| formula | symmetry | functional | remark | result | expt. |
|---|---|---|---|---|---|
| Sr2LaIrO6 | R-3 | hybrid DFT (HSE06) | - | theoretical E_g^dir 1.47 eV | - |
| Ba2Pb | Pnma | hybrid DFT (HSE06) | - | theoretical E_g^dir 0.36 eV; theoretical E_g^SOC 0.26 eV; theoretical SOC-corrected minimum direct gap 0.26 eV | - |
| DyMoO4Cl | C2/m | hybrid DFT (HSE06) | 4f levels left out | theoretical E_g^dir 4.17 eV | - |
| gallium(III) sulfide (Ga2S3) | Cm | hybrid DFT (HSE06) | - | theoretical E_g^dir 2.64 eV; theoretical E_g^SOC 2.64 eV | Ga2S3 (Cc): band gap 2.8 eV, band gap 3.2 eV |
| cesium tetrafluoromanganate(II) (Cs2MnF4) | I4/mmm | hybrid DFT (HSE06) | - | theoretical E_g^dir 5.27 eV | - |
| Ba2Mn2S5 | C2/m | hybrid DFT (HSE06) | - | theoretical E_g^dir 0.82 eV | - |
| LiAuGa2S4 | I-4 | hybrid DFT (HSE06) | - | theoretical E_g^dir 2.56 eV; theoretical E_g^SOC 2.44 eV; theoretical SOC-corrected minimum direct gap 2.47 eV | - |
| SrYAgTeSe2 | Cmcm | hybrid DFT (HSE06) | - | theoretical E_g^dir 1.80 eV; theoretical E_g^SOC 1.60 eV; theoretical SOC-corrected minimum direct gap 1.67 eV | - |
| Ba2(H2PO3)2(C2O4) | C2/c | hybrid DFT (HSE06) | - | theoretical E_g^dir 5.48 eV; theoretical E_g^SOC 5.42 eV | - |
| Sm3OSF5 | Pm | DFT (r2SCAN) | 4f levels left out | theoretical E_g^dir 4.05 eV | - |
| MgZnMo2N4 | P-3m1 | hybrid DFT (HSE06) | - | theoretical E_g^dir 2.60 eV; theoretical E_g^SOC 1.39 eV | - |
| K2PdI2Br2 | Pmm2 | hybrid DFT (HSE06) | - | theoretical E_g^dir 1.95 eV; theoretical E_g^SOC 1.64 eV; theoretical SOC-corrected minimum direct gap 1.87 eV | - |
| KTl2SbCl6 | R3 | hybrid DFT (HSE06) | - | theoretical E_g^dir 3.91 eV; theoretical E_g^SOC 3.75 eV; theoretical SOC-corrected minimum direct gap 3.75 eV | - |
| Tl2CdNp3O12 | C2/m | hybrid DFT (HSE06) | - | theoretical E_g^dir 2.91 eV | - |
| RbSnVCl6 | P312 | hybrid DFT (HSE06) | - | theoretical E_g^dir 1.82 eV; theoretical E_g^SOC 1.79 eV | - |
| Ca2PtH4 | Pmmn | hybrid DFT (HSE06) | - | theoretical E_g^dir 1.78 eV; theoretical E_g^SOC 1.56 eV; theoretical SOC-corrected minimum direct gap 1.77 eV | - |
| Ac2NI2Cl | Ibam | hybrid DFT (HSE06) | - | theoretical E_g^dir 3.61 eV; theoretical E_g^SOC 3.42 eV; theoretical SOC-corrected minimum direct gap 3.42 eV | - |
| TlYGeS4 | P21/m | hybrid DFT (HSE06) | - | theoretical E_g^dir 2.90 eV; theoretical E_g^SOC 2.81 eV; theoretical SOC-corrected minimum direct gap 2.83 eV | - |
| C15H12FN3O | P21 | hybrid DFT (HSE06) | - | theoretical E_g^dir 3.68 eV; theoretical E_g^SOC 3.68 eV | - |
| silver copper sulfide (AgCuS) | Fddd | hybrid DFT (HSE06) | - | theoretical E_g^dir 1.99 eV; theoretical E_g^SOC 1.10 eV | AgCuS (room-temperature orthorhombic (beta), Cmc21): band gap 0.9 eV (optical diffuse reflectance) |
| ZnRu2O6 | P321 | hybrid DFT (HSE06) | - | theoretical E_g^dir 1.01 eV | - |
| Yb(O2)F2 | C2/m | hybrid DFT (HSE06) | - | theoretical E_g^dir 2.56 eV | - |
| Na2AgInBr6 | R3 | hybrid DFT (HSE06) | - | theoretical E_g^dir 2.62 eV; theoretical E_g^SOC 2.58 eV | - |
| Na2Mn2CrO6 | C2 | r2SCAN+U | - | theoretical E_g^dir 1.58 eV | - |